Computed values

Q: What does MACE-MPA-0 (machine-learned potential) give for Na incorporated on the K sublattice in K<sub>2</sub>MgZnF<sub>6</sub> (#139) (1 out of 6)?
A: The ΔE<sub>sub</sub> is 0.57 eV.

Q: What does r²SCAN give for LaFe4Sb12 (Im-3) (remark: doubtful)?
A: The near-Fermi-level density of states (DOS, window half-width ≈ 0.4 eV) is 0.272 states/eV per atom and the spin polarization ratio near the Fermi energy is -75.32 %.

Task: estimate the LAK result for Ni<sub>3</sub>Cu (#12).
Answer: near-Fermi-level density of states (DOS, window half-width ≈ 0.4 eV) 0.904 states/eV per atom, spin polarization ratio near the Fermi energy -69.76 % and highest spin magnetic moment among all atomic sites 0.843 μB

Q: What does PBE give for the (110) surface of rock-salt SnTe (Fm-3m) (6.8 Å film)?
A: The electron work function is 4.41 eV.
When SnTe (Fm-3m) is measured, the work function is 5.1 eV (8e+20 carriers per cm³, p-type, from Al-Al2O3-SnTe junction, tunnelling).

Task: estimate the LDA result for the Fe<sub>2</sub>CoNi(010) surface (#8) (3.8 Å slab).
Answer: electron work function 4.28 eV

Task: estimate the MACE-MPA-0 (machine-learned potential) result for Li<sub>4</sub>C<sub>2</sub>SO<sub>5</sub> (#5).
Answer: formation energy -1.77 eV/atom

Task: estimate the PBEsol result for the (010) surface of MoFeP (Pnma) (3.6 Å film) (remark: doubtful).
Answer: surface energy σ 2.91 J m-2

Task: estimate the revPBE+D3 result for the wurtzite CdS(11-20) surface (8.3 Å slab).
Answer: IP 6.03 eV
In experiments on CdS (P63mc), the ionisation energy is 7.26 eV (photoemission).